{"compound": "AlH3 (aluminum hydride)", "space_group": "R-3c, rhombohedral", "system": "biaxially strained by -0.8% in the (0001) plane", "method": "PBEsol", "remark": "without LO-TO splitting", "highest zone-center phonon [cm⁻¹]": 1934}
{"compound": "L12 Cu3Au", "method": "LDA", "remark": "without LO-TO splitting", "highest zone-center phonon [cm⁻¹]": 247}
{"compound": "wurtzite BN", "system": "biaxially strained by +1.2% in the (0001) plane", "method": "PBE", "remark": "without LO-TO splitting", "highest zone-center phonon [cm⁻¹]": 1097, "lab value": "unstrained BN (hexagonal, AA' stacking, P63/mmc): highest zone-centre phonon = 1367 cm⁻¹ (infrared spectroscopy)"}
{"compound": "half-Heusler MnCoTe", "method": "SevenNet-l3i5 (machine-learned potential)", "remark": "without LO-TO splitting", "highest zone-center phonon [cm⁻¹]": 235}
{"compound": "Ti2CN", "space_group": "P4/mmm, tetragonal", "system": "uniaxial [100] strain of -0.8%", "method": "PBEsol", "remark": "without LO-TO splitting", "highest zone-center phonon [cm⁻¹]": 612}
{"compound": "HgCl2 (mercury chloride)", "space_group": "R-3m, rhombohedral", "method": "vdW-DF-C09", "remark": "without LO-TO splitting", "highest zone-center phonon [cm⁻¹]": 230}
{"compound": "1T-RhTe2", "system": "biaxially strained by +2.4% in the (0001) plane, cell otherwise fixed", "method": "PET-MAD-S 1.6 (machine-learned potential)", "remark": "without LO-TO splitting", "highest zone-center phonon [cm⁻¹]": 172}
{"compound": "ZrRu3C", "space_group": "Pm-3m", "system": "at 4 GPa", "method": "PET-OMat-S (machine-learned potential)", "remark": "without LO-TO splitting", "highest zone-center phonon [cm⁻¹]": 532}
{"compound": "tetragonal WSi2", "space_group": "I4/mmm, tetragonal", "method": "rev-vdW-DF2", "remark": "without LO-TO splitting", "highest zone-center phonon [cm⁻¹]": 442, "lab value": "WSi2 (I4/mmm): highest zone-centre phonon = 450 cm⁻¹ (film, Raman scattering)"}
{"compound": "NaMn2InTe4 (sodium manganese indium telluride)", "space_group": "I-42m, tetragonal", "method": "MACE-MPA-0 (machine-learned potential)", "remark": "without LO-TO splitting", "highest zone-center phonon [cm⁻¹]": 171}
{"compound": "Ga3PAsSb", "space_group": "P3m1, trigonal", "method": "PBEsol", "remark": "without LO-TO splitting", "highest zone-center phonon [cm⁻¹]": 341}
{"compound": "InAlO3 (indium aluminum oxide)", "space_group": "P6_3/mmc, hexagonal", "system": "biaxially strained by +2% in the (10-10) plane", "method": "r²SCAN", "remark": "without LO-TO splitting", "highest zone-center phonon [cm⁻¹]": 739}
{"compound": "hcp Ag", "space_group": "P6_3/mmc, hexagonal", "system": "biaxially strained by -1% in the (0001) plane", "method": "PET-OMat-S (machine-learned potential)", "remark": "without LO-TO splitting", "highest zone-center phonon [cm⁻¹]": 158}
{"compound": "AlBN2", "space_group": "P3m1, trigonal", "system": "biaxially strained by +4.5% in the (0001) plane", "method": "PBEsol", "remark": "without LO-TO splitting", "highest zone-center phonon [cm⁻¹]": 1018}
{"compound": "Pt-Mg compound PtMg2", "space_group": "Fm-3m, cubic", "system": "fixed PtIn2 cell", "method": "PET-OMat-S (machine-learned potential)", "remark": "without LO-TO splitting", "highest zone-center phonon [cm⁻¹]": 233}
{"compound": "AuGaPAs", "space_group": "Pmm2, orthorhombic", "method": "PBEsol", "remark": "without LO-TO splitting", "highest zone-center phonon [cm⁻¹]": 357}
{"compound": "monoclinic NaOH", "system": "+3% strain along the [010] axis, no transverse cell relaxation", "method": "PET-OMAD-S (machine-learned potential)", "remark": "without LO-TO splitting", "highest zone-center phonon [cm⁻¹]": 3670}
{"compound": "NaSr2SiI", "space_group": "P4mm", "system": "+4.5% shear strain between [100] and [001]", "method": "PBEsol", "remark": "without LO-TO splitting", "highest zone-center phonon [cm⁻¹]": 278}
{"compound": "zincblende HgSe", "method": "r²SCAN", "remark": "without LO-TO splitting", "highest zone-center phonon [cm⁻¹]": 115, "lab value": "highest zone-centre phonon = 133 cm⁻¹ (90 K, Raman scattering)"}
{"compound": "Heusler LiAg2In", "method": "MACE-MPA-0 (machine-learned potential)", "remark": "without LO-TO splitting", "highest zone-center phonon [cm⁻¹]": 269}
{"compound": "B2 TiAu", "space_group": "Pm-3m, cubic", "method": "PBEsol", "remark": "without LO-TO splitting", "highest zone-center phonon [cm⁻¹]": 139}
{"compound": "PbCdSeTe", "space_group": "Pmm2", "method": "PET-OMat-S (machine-learned potential)", "remark": "without LO-TO splitting", "highest zone-center phonon [cm⁻¹]": 142}
{"compound": "NbS2 (niobium sulfide)", "system": "sheet", "method": "GFN1-xTB (tight binding)", "remark": "without LO-TO splitting", "highest zone-center phonon [cm⁻¹]": 348}
{"compound": "half-Heusler ScAuSn", "space_group": "F-43m", "system": "+3% uniaxial strain along [001]", "method": "PBE", "remark": "without LO-TO splitting", "highest zone-center phonon [cm⁻¹]": 195}
{"compound": "SiC", "space_group": "Amm2, orthorhombic", "system": "biaxially strained by +1% in the (001) plane", "method": "PET-OMAD-S (machine-learned potential)", "remark": "without LO-TO splitting", "highest zone-center phonon [cm⁻¹]": 835, "lab value": "unstrained SiC (3C (zinc blende), F-43m): highest zone-centre phonon = 797.5 cm⁻¹ (292 K, FTIR reflectance)"}
{"compound": "In2AsP", "space_group": "P-4m2", "system": "+1% uniaxial strain along [001]", "method": "PBE", "remark": "without LO-TO splitting", "highest zone-center phonon [cm⁻¹]": 278}
{"compound": "Sr3ZnO4 (strontium zinc oxide)", "space_group": "Pm-3m, cubic", "method": "rigid-ion Morse (force field)", "remark": "without LO-TO splitting", "highest zone-center phonon [cm⁻¹]": 485}
{"compound": "MoCo2", "space_group": "Fd-3m", "method": "PET-OMat-S (machine-learned potential)", "remark": "without LO-TO splitting", "highest zone-center phonon [cm⁻¹]": 394}
{"compound": "Au2PbSnO4 (gold lead tin oxide)", "space_group": "P-3m1, trigonal", "method": "MACE-MPA-0 (machine-learned potential)", "remark": "without LO-TO splitting", "highest zone-center phonon [cm⁻¹]": 484}
{"compound": "AgB3P3", "space_group": "Pm", "method": "PET-OMAD-S (machine-learned potential)", "remark": "without LO-TO splitting", "highest zone-center phonon [cm⁻¹]": 1021}
{"compound": "open-framework Si (Si24)", "space_group": "Cmcm", "method": "r²SCAN", "remark": "without LO-TO splitting", "highest zone-center phonon [cm⁻¹]": 536, "lab value": "Si (diamond cubic, Fd-3m): highest zone-centre phonon = 520 cm⁻¹ (single crystal, micro-Raman)"}
{"compound": "B4Sb3P", "space_group": "P-43m, cubic", "method": "r²SCAN", "remark": "without LO-TO splitting", "highest zone-center phonon [cm⁻¹]": 674}